hybrid DFT (HSE06) predicts that Pd₂Ga₂O₇ (palladium gallium oxide) in C2/m has a lattice thermal conductivity along a at 300 K by the Boltzmann equation in HSE06 of 7.06 W/(m K), a lattice thermal conductivity along b at 300 K by the Boltzmann equation in HSE06 of 30.83 W/(m K), a lattice thermal conductivity along c at 300 K by the Boltzmann equation in HSE06 of 6.97 W/(m K), a free path beyond which half of the heat is carried at 300 K by the Boltzmann equation in HSE06 of 55.2 nm, a mean lattice thermal conductivity with one isotope of each element at 300 K by the Boltzmann equation in HSE06 of 14.80 W/(m K) and a share of the heat-carrying phonons' scattering that is by four-phonon collisions at 300 K by the Boltzmann equation in HSE06 of 4.1 %.
hybrid DFT (HSE06) predicts that Y₂O₂(O₂) in C2/m has a lattice thermal conductivity along a at 300 K by the Boltzmann equation in HSE06 of 17.56 W/(m K), a lattice thermal conductivity along b at 300 K by the Boltzmann equation in HSE06 of 17.82 W/(m K), a lattice thermal conductivity along c at 300 K by the Boltzmann equation in HSE06 of 15.25 W/(m K), a free path beyond which half of the heat is carried at 300 K by the Boltzmann equation in HSE06 of 43.2 nm, a mean lattice thermal conductivity with one isotope of each element at 300 K by the Boltzmann equation in HSE06 of 16.94 W/(m K) and a share of the heat-carrying phonons' scattering that is by four-phonon collisions at 300 K by the Boltzmann equation in HSE06 of 3.3 %.
hybrid DFT (HSE06) predicts that CaTi₂O₄ (calcium titanium oxide) in Cmcm (remark: without scattering by spins) has a lattice thermal conductivity along a at 300 K by the Boltzmann equation in HSE06 of 13.47 W/(m K), a lattice thermal conductivity along b at 300 K by the Boltzmann equation in HSE06 of 10.96 W/(m K), a lattice thermal conductivity along c at 300 K by the Boltzmann equation in HSE06 of 10.62 W/(m K), a mean lattice thermal conductivity with one isotope of each element at 300 K by the Boltzmann equation in HSE06 of 11.81 W/(m K) and a lattice thermal conductivity in its best direction at 300 K by the Boltzmann equation in HSE06 of 13.47 W/(m K).
hybrid DFT (HSE06) predicts that BeAl₄S₇ (beryllium aluminum sulfide) in C2/m has a lattice thermal conductivity along a at 300 K by the Boltzmann equation in HSE06 of 2.36 W/(m K), a lattice thermal conductivity along b at 300 K by the Boltzmann equation in HSE06 of 4.69 W/(m K), a lattice thermal conductivity along c at 300 K by the Boltzmann equation in HSE06 of 3.11 W/(m K), a free path beyond which half of the heat is carried at 300 K by the Boltzmann equation in HSE06 of 8.1 nm, a mean lattice thermal conductivity with one isotope of each element at 300 K by the Boltzmann equation in HSE06 of 3.36 W/(m K) and a share of the heat-carrying phonons' scattering that is by four-phonon collisions at 300 K by the Boltzmann equation in HSE06 of 18.5 %.
hybrid DFT (HSE06) predicts that VS (vanadium sulfide) in P6₃/mmc (remark: without scattering by spins) has a lattice thermal conductivity along a at 300 K by the Boltzmann equation in HSE06 of 24.04 W/(m K), a lattice thermal conductivity along b at 300 K by the Boltzmann equation in HSE06 of 24.04 W/(m K), a lattice thermal conductivity along c at 300 K by the Boltzmann equation in HSE06 of 27.14 W/(m K), a mean lattice thermal conductivity with one isotope of each element at 300 K by the Boltzmann equation in HSE06 of 25.21 W/(m K) and a lattice thermal conductivity in its best direction at 300 K by the Boltzmann equation in HSE06 of 27.14 W/(m K).
hybrid DFT (HSE06) predicts that Gd₃GaO₆ (gadolinium gallium oxide) in Cmc2₁ (remark: without scattering by spins) has a lattice thermal conductivity along a at 300 K by the Boltzmann equation in HSE06 of 4.04 W/(m K), a lattice thermal conductivity along b at 300 K by the Boltzmann equation in HSE06 of 3.16 W/(m K), a lattice thermal conductivity along c at 300 K by the Boltzmann equation in HSE06 of 5.23 W/(m K), a mean lattice thermal conductivity with one isotope of each element at 300 K by the Boltzmann equation in HSE06 of 4.16 W/(m K) and a lattice thermal conductivity in HSE06 at 300 K in the best direction of 5.23 W/(m K). Measurements on it find a thermal conductivity of 3.2 W/(m K) (polycrystal, 98% dense, 295 K, laser flash).
hybrid DFT (HSE06) predicts that Ag₂CdO₄ (silver cadmium oxide) in I4₁/amd has a lattice thermal conductivity along a at 300 K by the Boltzmann equation in HSE06 of 22.63 W/(m K), a lattice thermal conductivity along b at 300 K by the Boltzmann equation in HSE06 of 22.63 W/(m K), a lattice thermal conductivity along c at 300 K by the Boltzmann equation in HSE06 of 2.52 W/(m K), a free path beyond which half of the heat is carried at 300 K by the Boltzmann equation in HSE06 of 41.2 nm, a mean lattice thermal conductivity with one isotope of each element at 300 K by the Boltzmann equation in HSE06 of 16.19 W/(m K) and a share of the heat-carrying phonons' scattering that is by four-phonon collisions at 300 K by the Boltzmann equation in HSE06 of 9.5 %.
hybrid DFT (HSE06) gives NdLuSc₂O₆ (neodymium lutetium scandium oxide) in Ibca a lattice thermal conductivity along a at 300 K by the Boltzmann equation in HSE06 of 2.48 W/(m K), a lattice thermal conductivity along b at 300 K by the Boltzmann equation in HSE06 of 3.26 W/(m K), a lattice thermal conductivity along c at 300 K by the Boltzmann equation in HSE06 of 2.92 W/(m K), a free path beyond which half of the heat is carried at 300 K by the Boltzmann equation in HSE06 of 34.3 nm, a mean lattice thermal conductivity with one isotope of each element at 300 K by the Boltzmann equation in HSE06 of 2.89 W/(m K) and a share of the heat-carrying phonons' scattering that is by four-phonon collisions at 300 K by the Boltzmann equation in HSE06 of 7.0 %.
hybrid DFT (HSE06) predicts that Hf(CN2)2 in Pbcn has a lattice thermal conductivity along a at 300 K by the Boltzmann equation in HSE06 of 2.95 W/(m K), a lattice thermal conductivity along b at 300 K by the Boltzmann equation in HSE06 of 1.80 W/(m K), a lattice thermal conductivity along c at 300 K by the Boltzmann equation in HSE06 of 1.94 W/(m K), a free path beyond which half of the heat is carried at 300 K by the Boltzmann equation in HSE06 of 18.7 nm, a mean lattice thermal conductivity with one isotope of each element at 300 K by the Boltzmann equation in HSE06 of 2.24 W/(m K) and a share of the heat-carrying phonons' scattering that is by four-phonon collisions at 300 K by the Boltzmann equation in HSE06 of 30.0 %.
hybrid DFT (HSE06) predicts that SnWMo₂O₈ (tin tungsten molybdenum oxide) in C2/m has a lattice thermal conductivity along a at 300 K by the Boltzmann equation in HSE06 of 26.99 W/(m K), a lattice thermal conductivity along b at 300 K by the Boltzmann equation in HSE06 of 27.19 W/(m K), a lattice thermal conductivity along c at 300 K by the Boltzmann equation in HSE06 of 15.93 W/(m K), a free path beyond which half of the heat is carried at 300 K by the Boltzmann equation in HSE06 of 133.6 nm, a mean lattice thermal conductivity with one isotope of each element at 300 K by the Boltzmann equation in HSE06 of 24.06 W/(m K) and a share of the heat-carrying phonons' scattering that is by four-phonon collisions at 300 K by the Boltzmann equation in HSE06 of 1.5 %.
hybrid DFT (HSE06) gives CuAu-ordered GaAs₀.₅P₀.₅ in P4̄m2 a lattice thermal conductivity along a at 300 K by the Boltzmann equation in HSE06 of 48.52 W/(m K), a lattice thermal conductivity along b at 300 K by the Boltzmann equation in HSE06 of 48.52 W/(m K), a lattice thermal conductivity along c at 300 K by the Boltzmann equation in HSE06 of 41.25 W/(m K), a free path beyond which half of the heat is carried at 300 K by the Boltzmann equation in HSE06 of 452.0 nm, a mean lattice thermal conductivity with one isotope of each element at 300 K by the Boltzmann equation in HSE06 of 47.29 W/(m K) and a share of the heat-carrying phonons' scattering that is by four-phonon collisions at 300 K by the Boltzmann equation in HSE06 of 8.0 %. Experiment gives GaAs0.5P0.5 (alloy, F-43m) a thermal conductivity of 0.14 W/(cm K) (polycrystal, 273 K, Te-, Se- or Si-doped, n = 2-4e18 cm-3).
hybrid DFT (HSE06) predicts that chalcopyrite CuFeS₂ (remark: without scattering by spins) has a lattice thermal conductivity along a at 300 K by the Boltzmann equation in HSE06 of 8.86 W/(m K), a lattice thermal conductivity along b at 300 K by the Boltzmann equation in HSE06 of 8.86 W/(m K), a lattice thermal conductivity along c at 300 K by the Boltzmann equation in HSE06 of 9.33 W/(m K), a mean lattice thermal conductivity with one isotope of each element at 300 K by the Boltzmann equation in HSE06 of 9.06 W/(m K) and a lattice thermal conductivity in its best direction at 300 K by the Boltzmann equation in HSE06 of 9.33 W/(m K). As measured, it has a thermal conductivity of 0.065 W/(cm K) (chalcopyrite) and a thermal conductivity of 10.5 W/(m K) (300 K, steady-state longitudinal heat flow).
hybrid DFT (HSE06) gives LiPtO(AsO₄) in P1̄ a lattice thermal conductivity along a at 300 K by the Boltzmann equation in HSE06 of 7.28 W/(m K), a lattice thermal conductivity along b at 300 K by the Boltzmann equation in HSE06 of 8.86 W/(m K), a lattice thermal conductivity along c at 300 K by the Boltzmann equation in HSE06 of 10.41 W/(m K), a free path beyond which half of the heat is carried at 300 K by the Boltzmann equation in HSE06 of 47.0 nm, a mean lattice thermal conductivity with one isotope of each element at 300 K by the Boltzmann equation in HSE06 of 8.75 W/(m K) and a share of the heat-carrying phonons' scattering that is by four-phonon collisions at 300 K by the Boltzmann equation in HSE06 of 10.2 %.
hybrid DFT (HSE06) gives Bi₃(TeO₆)(BO₃) in P6₃ a lattice thermal conductivity along a at 300 K by the Boltzmann equation in HSE06 of 1.93 W/(m K), a lattice thermal conductivity along b at 300 K by the Boltzmann equation in HSE06 of 1.93 W/(m K), a lattice thermal conductivity along c at 300 K by the Boltzmann equation in HSE06 of 2.20 W/(m K), a free path beyond which half of the heat is carried at 300 K by the Boltzmann equation in HSE06 of 26.9 nm, a mean lattice thermal conductivity with one isotope of each element at 300 K by the Boltzmann equation in HSE06 of 2.06 W/(m K) and a share of the heat-carrying phonons' scattering that is by four-phonon collisions at 300 K by the Boltzmann equation in HSE06 of 7.8 %.
hybrid DFT (HSE06) gives Na3In2Hf4N8F in P3m1 a lattice thermal conductivity along a at 300 K by the Boltzmann equation in HSE06 of 13.63 W/(m K), a lattice thermal conductivity along b at 300 K by the Boltzmann equation in HSE06 of 13.63 W/(m K), a lattice thermal conductivity along c at 300 K by the Boltzmann equation in HSE06 of 1.87 W/(m K), a free path beyond which half of the heat is carried at 300 K by the Boltzmann equation in HSE06 of 18.6 nm, a mean lattice thermal conductivity with one isotope of each element at 300 K by the Boltzmann equation in HSE06 of 9.77 W/(m K) and a share of the heat-carrying phonons' scattering that is by four-phonon collisions at 300 K by the Boltzmann equation in HSE06 of 9.8 %.
hybrid DFT (HSE06) predicts that 6H-GaP has a lattice thermal conductivity along a at 300 K by the Boltzmann equation in HSE06 of 99.32 W/(m K), a lattice thermal conductivity along b at 300 K by the Boltzmann equation in HSE06 of 99.32 W/(m K), a lattice thermal conductivity along c at 300 K by the Boltzmann equation in HSE06 of 73.62 W/(m K), a free path beyond which half of the heat is carried at 300 K by the Boltzmann equation in HSE06 of 913.1 nm, a mean lattice thermal conductivity with one isotope of each element at 300 K by the Boltzmann equation in HSE06 of 99.22 W/(m K) and a share of the heat-carrying phonons' scattering that is by four-phonon collisions at 300 K by the Boltzmann equation in HSE06 of 16.0 %. In experiments on GaP (F-43m), the thermal conductivity is 75.2 W/(m K) (300 K). In experiments on GaP (cubic, F-43m), the thermal conductivity is 77 W/(m K) (300 K).
hybrid DFT (HSE06) predicts that CaMg₂P₂ (calcium magnesium phosphide) in P3̄m1 has a lattice thermal conductivity along a at 300 K by the Boltzmann equation in HSE06 of 8.29 W/(m K), a lattice thermal conductivity along b at 300 K by the Boltzmann equation in HSE06 of 8.29 W/(m K), a lattice thermal conductivity along c at 300 K by the Boltzmann equation in HSE06 of 7.21 W/(m K), a free path beyond which half of the heat is carried at 300 K by the Boltzmann equation in HSE06 of 28.9 nm, a mean lattice thermal conductivity with one isotope of each element at 300 K by the Boltzmann equation in HSE06 of 8.13 W/(m K) and a share of the heat-carrying phonons' scattering that is by four-phonon collisions in HSE06 at 300 K of 6 %.
hybrid DFT (HSE06) predicts that BaAgCuSiTe₄ in Cc has a lattice thermal conductivity along a at 300 K by the Boltzmann equation in HSE06 of 0.77 W/(m K), a lattice thermal conductivity along b at 300 K by the Boltzmann equation in HSE06 of 0.58 W/(m K), a lattice thermal conductivity along c at 300 K by the Boltzmann equation in HSE06 of 0.74 W/(m K), a free path beyond which half of the heat is carried at 300 K by the Boltzmann equation in HSE06 of 31.2 nm, a mean lattice thermal conductivity with one isotope of each element at 300 K by the Boltzmann equation in HSE06 of 0.71 W/(m K) and a share of the heat-carrying phonons' scattering that is by four-phonon collisions at 300 K by the Boltzmann equation in HSE06 of 8.9 %.
hybrid DFT (HSE06) predicts that Ga3Al3O8 in P-1 has a lattice thermal conductivity along a at 300 K by the Boltzmann equation in HSE06 of 14.19 W/(m K), a lattice thermal conductivity along b at 300 K by the Boltzmann equation in HSE06 of 21.64 W/(m K), a lattice thermal conductivity along c at 300 K by the Boltzmann equation in HSE06 of 8.84 W/(m K), a free path beyond which half of the heat is carried at 300 K by the Boltzmann equation in HSE06 of 146.0 nm, a mean lattice thermal conductivity with one isotope of each element at 300 K by the Boltzmann equation in HSE06 of 15.87 W/(m K) and a share of the heat-carrying phonons' scattering that is by four-phonon collisions at 300 K by the Boltzmann equation in HSE06 of 2.9 %.
hybrid DFT (HSE06) gives Rb₃Ca₂VMo₂O₁₂ in C2/c a lattice thermal conductivity along a at 300 K by the Boltzmann equation in HSE06 of 0.91 W/(m K), a lattice thermal conductivity along b at 300 K by the Boltzmann equation in HSE06 of 0.69 W/(m K), a lattice thermal conductivity along c at 300 K by the Boltzmann equation in HSE06 of 0.86 W/(m K), a free path beyond which half of the heat is carried at 300 K by the Boltzmann equation in HSE06 of 5.3 nm, a mean lattice thermal conductivity with one isotope of each element at 300 K by the Boltzmann equation in HSE06 of 0.86 W/(m K) and a share of the heat-carrying phonons' scattering that is by four-phonon collisions at 300 K by the Boltzmann equation in HSE06 of 26.7 %.
hybrid DFT (HSE06) gives ordered ZnSe₀.₂₅S₀.₇₅ in R3m a lattice thermal conductivity along a at 300 K by the Boltzmann equation in HSE06 of 19.02 W/(m K), a lattice thermal conductivity along b at 300 K by the Boltzmann equation in HSE06 of 19.02 W/(m K), a lattice thermal conductivity along c at 300 K by the Boltzmann equation in HSE06 of 16.78 W/(m K), a free path beyond which half of the heat is carried at 300 K by the Boltzmann equation in HSE06 of 250.1 nm, a mean lattice thermal conductivity with one isotope of each element at 300 K by the Boltzmann equation in HSE06 of 19.14 W/(m K) and a share of the heat-carrying phonons' scattering that is by four-phonon collisions at 300 K by the Boltzmann equation in HSE06 of 14.0 %.
hybrid DFT (HSE06) gives SrAlGeO3(BO3) in R-3 a lattice thermal conductivity along a at 300 K by the Boltzmann equation in HSE06 of 11.47 W/(m K), a lattice thermal conductivity along b at 300 K by the Boltzmann equation in HSE06 of 11.47 W/(m K), a lattice thermal conductivity along c at 300 K by the Boltzmann equation in HSE06 of 3.60 W/(m K), a free path beyond which half of the heat is carried at 300 K by the Boltzmann equation in HSE06 of 30.5 nm, a mean lattice thermal conductivity with one isotope of each element at 300 K by the Boltzmann equation in HSE06 of 8.96 W/(m K) and a share of the heat-carrying phonons' scattering that is by four-phonon collisions at 300 K by the Boltzmann equation in HSE06 of 5.4 %.
hybrid DFT (HSE06) predicts that Mg₂ZnV₂O₈ (magnesium zinc vanadium oxide) in P2₁ has a lattice thermal conductivity along a at 300 K by the Boltzmann equation in HSE06 of 2.15 W/(m K), a lattice thermal conductivity along b at 300 K by the Boltzmann equation in HSE06 of 1.74 W/(m K), a lattice thermal conductivity along c at 300 K by the Boltzmann equation in HSE06 of 2.96 W/(m K), a free path beyond which half of the heat is carried at 300 K by the Boltzmann equation in HSE06 of 14.2 nm, a mean lattice thermal conductivity with one isotope of each element at 300 K by the Boltzmann equation in HSE06 of 2.30 W/(m K) and a share of the heat-carrying phonons' scattering that is by four-phonon collisions at 300 K by the Boltzmann equation in HSE06 of 10.0 %.
hybrid DFT (HSE06) gives 4H-GaN a lattice thermal conductivity along a at 300 K by the Boltzmann equation in HSE06 of 186.25 W/(m K), a lattice thermal conductivity along b at 300 K by the Boltzmann equation in HSE06 of 186.25 W/(m K), a lattice thermal conductivity along c at 300 K by the Boltzmann equation in HSE06 of 163.02 W/(m K), a free path beyond which half of the heat is carried at 300 K by the Boltzmann equation in HSE06 of 281.8 nm, a mean lattice thermal conductivity with one isotope of each element at 300 K by the Boltzmann equation in HSE06 of 245.87 W/(m K) and a share of the heat-carrying phonons' scattering that is by four-phonon collisions at 300 K by the Boltzmann equation in HSE06 of 5.1 %. Experimentally, GaN (wurtzite, P63mc) has a thermal conductivity of 215 W/(m K) (in the basal plane, low defect density, natural isotopes) and a thermal conductivity of 225 W/(m K) (along c, low defect density, natural isotopes).